First-principles data

| Crystal | Symmetry | System | Method | E_f [eV atom⁻¹] | expt. |
|---|---|---|---|---|---|
| cesium telluride | Pnma | - | r²SCAN+rVV10 | -1.26 | formation enthalpy -1.254 eV per atom (at 298.15 K, by solution calorimetry) |
| BiMgZnO2(AsO4) | P21/m | - | r2SCAN meta-GGA | -1.79 | - |
| La4ZrN5 | I4 | - | r2SCAN meta-GGA | -1.60 | - |
| BaLaCuTiO6 | P4/mmm | - | r²SCAN+U | -2.87 | - |
| Cu3BiLa2Sr2RbO10 | P-1 | - | r2SCAN meta-GGA | -2.16 | - |
| TaHf2B2 | P4/mbm | NSP calculation | r2SCAN meta-GGA | -0.55 | - |
| VSnO4 | C2/c | - | r2SCAN meta-GGA | -2.15 | - |
| In2Sr3Ba6As6Te3 | Aem2 | - | r²SCAN+rVV10 | -1.44 | - |